Computed values

[DFT (PBEsol)] AlLi2O4V (space group Pmmn), neutral Li_V, 32-atom cell, μ_i = μ_i(pure element): E_f = -1.96 eV
[DFT (PBE)] Co2HfSi2(100) (space group I4/mmm), thickness t = 3.7 Å: electron work function = 4.68 eV
[DFT (PBE)] zinc blende gallium arsenide (space group F-43m): calculated energy gap = 0.16 eV [expt.: band gap = 1.4 eV (zincblende)]
[PBE0@PBE] ordered CdSe0.5Te0.5 (space group P3m1): calculated energy gap = 1.58 eV
[r2SCAN meta-GGA] CInMgZr (space group P-6m2), O_C, 1/8 substitution: substitutional energy = -4.11 eV
[DFT (PBEsol)] CoCu2 (space group I4/mmm), (110) surface, 8.7 Å film: surface energy per unit area = 2.14 J/m2
[PBE+U] α-LiNOSi, Mn_Li, 1/8 substitution: calculated ε(lowest unoccupied) − ε(highest occupied) = 0.865 eV
[DFT (PBEsol)] ordered In0.5Ga0.5Se (space group P4/nbm): V/N = 24.5 Å³ per atom
[DFT-LDA] CrOBr (space group Pmmn), neutral Br vacancy, 24-atom cell, from the pure elements (remark: doubtful: it includes the strain energy of another functional's geometry): E_f = 2.72 eV
[r2SCAN meta-GGA] CrO8V3 (space group Cmmm), Sc_V (site 2 of 2), 1/6 substitution (remark: doubtful: it includes the strain energy of another functional's geometry): substitutional energy = -1.97 eV
[PBE0] CuAu-ordered Ga0.5Al0.5N: calculated widest DOS gap near the Fermi level E_F = 4.904 eV, calculated ε(lowest unoccupied) − ε(highest occupied) = 4.904 eV
[DFT (PBE)] N2RuW (space group P3m1), neutral V_W (site 1 of 2), 32 atoms/cell: density of states N(E) averaged over approximately E_F ± 0.4 eV = 0.565 states/eV per atom
[optB88-vdW] Ga4O8Sn (space group C2/m), Pb_Ga (4-fold site), 1/8 substitution: substitutional energy = 3.76 eV
[DFT (PBE)] Hf2In2O7 (space group C2/m): electron effective mass = 0.47 mₑ
[LAK] ordered Mg0.5Cd0.25Zn0.25S(11-20) (space group R-3m), thickness t = 7.4 Å: calculated energy gap = 1.67 eV
[DFT (PBE)] α-Sn (space group Fd-3m), (001) surface, 5.0 Å film, hydrogen-capped: film thickness t between the outermost non-hydrogen atom centers = 3.195 Å, smallest separation between two non-hydrogen atoms = 2.844 Å
[GW (G0W0 from PBEsol)] MgHfO3 (magnesium hafnate) (space group R3c) (remark: doubtful: the step to a band edge, which was taken from another method's bands, may not hold here): calculated energy gap = 7.06 eV
[DFT (PBE)] GeSiTi(001) (space group P2/c), thickness t = 6.0 Å: electron work function = 4.49 eV
[PBE+rVV10L] NbSe4W (space group P-3m1), As_Se (site 4 of 4), 1/24 substitution (remark: doubtful: it includes the strain energy of another functional's geometry): substitutional energy = 1.61 eV
[r2SCAN+rVV10] loellingite iron diarsenide: calculated energy gap = 0.48 eV [expt.: band gap = 0.22 eV (298 K)]
[DFT (PBE)] Rb2S3 (rubidium trisulfide) (space group Cmc21), (100) slab, thickness t = 11.3 Å: CBM depth below vacuum = 3.06 eV
[HSE06@PBE] trirutile magnesium tantalate(001), thickness t = 9.3 Å: calculated energy gap = 4.61 eV [expt.: bulk MgTa2O6 (P42/mnm): band gap = 4.28 eV (absorption edge in optical transmission)]
[DFT (PBEsol)] ilmenite sodium bismuthate(11-20), thickness t = 5.6 Å: CBM depth below vacuum = 5.60 eV
[r2SCAN meta-GGA] O4TiW(100) (space group I-4m2), thickness t = 5.8 Å: density of states N(E) averaged over approximately E_F ± 0.2 eV = 0.293 states/eV per atom
[r2SCAN meta-GGA] ordered Ba0.75Ca0.25FCl (space group I4mm), neutral V_Cl (13-fold site), 24-atom cell, μ_i = μ_i(pure element): E_f = 4.87 eV
[DFT (PBEsol)] C2GaV (space group R3m): V/N = 12.1 Å³ per atom
[DFT (PBEsol)] ordered AlAs0.5Sb0.5(11-20) (space group R3m), thickness t = 6.3 Å (remark: doubtful: it includes the strain energy of another functional's geometry): surface energy per unit area = 0.73 J/m2
[DFT (PBE)] In2MnNi4Re (space group P4/mmm): density ρ = 10.36 g cm⁻³, average nearest-neighbor distance ⟨d_NN⟩ = 2.616 Å, mean interatomic distance between manganese and its 8 nearest neighbouring atoms = 2.693 Å, mean interatomic distance between rhenium and its 8 nearest neighbouring atoms = 2.591 Å
[WC] NiSiV(110) (space group F-43m), thickness t = 7.8 Å: VBM depth below vacuum = 4.65 eV
[DFT (PBEsol)] PtSbSr (space group P-6m2), neutral V_Sb, biaxial ε_∥ = +0.75%, (0001) plane in the ordered lattice's basis, cell size 24 atoms, μ_i at pure-element values: E_f = 3.04 eV
[DFT (PBE)] Cu2GeSe4 (space group I-42m), (101) surface, 9.5 Å film: density of states N(E) averaged over approximately E_F ± 0.2 eV = 0.625 states/eV per atom
[DFT (PBEsol)] B2 RuZr (space group Pm-3m), Pd_Ru, 1/16 substitution: lattice constant a = 3.236 Å, average distance from the impurity site to the 8 nearest atoms = 2.825 Å, volume change per atom = 0.411 %